In experiments on B4C (R-3m), the transverse speed of sound is 8.9 km/s (polycrystal, ultrasonic). In experiments on B4C (rhombohedral, R-3m), the longitudinal speed of sound is 13780 m/s, or 13.78 km/s (300 K, nominally B4C) and the Debye temperature is 1300 K. r2SCAN+D4 gives B4C (Cm) a compressional wave velocity vp of 14.5 km/s, a transverse elastic wave velocity of 9.20 km/s and a Debye temperature θD of 1557 K.
Experimentally, NaBa4Sb3O12 (Im-3m) has a static permittivity of 14.8 (cubic, at 1 MHz). GGA-PBE gives NaBa4Sb3O12 (Im-3m) a static k value of 32.9.
Experiment gives KTaO3 (Pm-3m) a bulk modulus of 235 GPa (cubic perovskite, adiabatic). optB88-vdW gives KTaO3 (Pm-3m) an incompressibility of 197 GPa.
In the lab, FeS2 (Pa-3) shows a longitudinal speed of sound of 8.4 km/s (pyrite), a transverse speed of sound of 5.05 km/s (pyrite, mean value for mineral) and a Debye temperature of 630 K (cubic, calorimetric). revTPSS predicts that pyrite FeS2 has a compressional wave velocity vp of 8.27 km/s, a transverse elastic wave velocity of 5.27 km/s and a Debye temperature θD of 730 K.
As measured, K2Si2O5 (Cc) has a volume of 15.15 Å³/atom (150 K, diffraction). optB86b-vdW predicts that K2Si2O5 (Cc) has an average volume per atom of 15.2 Å^3/atom.
r²SCAN gives Ba2ZnV2O8 (P21/c) a unit-cell edge length a of 7.975 Å, a cell parameter along the b axis of 16.245 Å, a lattice constant c of 6.172 Å and a beta of 90.48 °.
Measurements on YAu2 (I4/mmm) find a formation enthalpy of -253.8 kJ/mol (high-temperature direct synthesis calorimetry). BLYP predicts that YAu2 (I4/mmm) has a formation energy of -0.99 eV atom⁻¹.
RPBE gives YVO4 (I41/amd) a formation energy of -2.91 eV atom⁻¹.
In experiments on SmAlO3 (Pnma), the volume is 10.46 Å³/atom (diffraction). PBE0 gives SmAlO3 (Pnma) an average volume per atom of 10.4 Å^3/atom.
In the lab, IrS2 (Pnma) shows a cohesive energy of 4.77 eV per atom. RPA predicts that IrS2 (Pnma) (structure from r2SCAN relaxation) has a cohesion energy of 4.69 eV atom⁻¹.
As measured, YbAs (Fm-3m) has a C11 of 250.5 GPa (NaCl structure, single crystal, Brillouin scattering) and a C12 of 147.8 GPa (NaCl structure, single crystal, Brillouin scattering). BLYP gives B1 YbAs a modulus of elasticity in shear (isotropic) of 26.6 GPa, a polycrystalline elastic modulus E of 68.1 GPa, a Poisson's ratio (polycrystalline average) of 0.279, an elastic modulus C11 of 118 GPa, an elastic modulus C12 of 18.2 GPa and an elastic modulus C13 of 18.2 GPa.
PBE+D3 gives omeiite (OsAs2) (Pnnm) a formation energy of -0.24 eV atom⁻¹.
B3LYP gives EuTiO3 (Pm-3m) a spin moment of europium of 6.79 Bohr magnetons.
PBE0 predicts that rhombohedral Sb2Te3 (R-3m) has an elastic modulus C33 of 9.8 GPa, an elastic modulus C44 of 4.1 GPa and an elastic modulus C66 of 24.9 GPa.
Measurements on VCl3 (R-3) find a = 6.045, c = 17.45 Å (hexagonal, 298 K). r²SCAN predicts that VCl3 (R-3) has a unit-cell edge length a of 6.125 Å and a lattice constant c of 18.090 Å.
Measurements on MgCr2O4 (Fd-3m) find a formation enthalpy of -1778 kJ/mol (298 K, Kubaschewski's thermochemical tables). HSE06+D3 gives MgCr2O4 (Fd-3m) a formation energy of -2.59 eV atom⁻¹.
In experiments on LiGaO2 (Pna21), the band gap is 5.6 eV (powder, optical band gap). r2SCANh predicts that beta-LiGaO2 has a calculated electronic band gap of 4.90 eV.
AM05 gives zircon-type GdVO4 a modulus of elasticity in shear (isotropic) of 46.4 GPa, a polycrystalline elastic modulus E of 124 GPa, a Poisson's ratio (polycrystalline average) of 0.337, an elastic modulus C11 of 223 GPa, an elastic modulus C12 of 43.8 GPa and an elastic modulus C13 of 82.3 GPa.
When TmNi2B2C (I4/mmm) is measured, a = 3.487, c = 10.586 Å (295 K, neutron diffraction). LDA gives TmNi2B2C (I4/mmm) a unit-cell edge length a of 3.422 Å and a lattice constant c of 10.298 Å.
rev-vdW-DF2 gives KH3Se2O6 (Pbcn) an average volume per atom of 13.1 Å^3/atom.
GGA-PBE gives Fe2MnSi (Fm-3m) a formation energy of -0.34 eV atom⁻¹.
Experimentally, C (Fd-3m) has a highest zone-centre phonon of 1332 cm⁻¹ (diamond, single crystal, Raman). r2SCAN+D4 gives diamond (C) (remark: without LO-TO splitting) a highest optical phonon frequency at Γ of 1330 cm^-1.
r2SCAN+rVV10 gives Ti2AlC MAX phase a net spin moment of 0.00 μB per atom.
When CsAuI3 (I4/mmm) is measured, the band gap is 1.31 eV (mixed-valence double perovskite, direct). revPBE predicts that tetragonal CsAuI3 perovskite has a calculated lowest direct bandgap of 1.08 eV.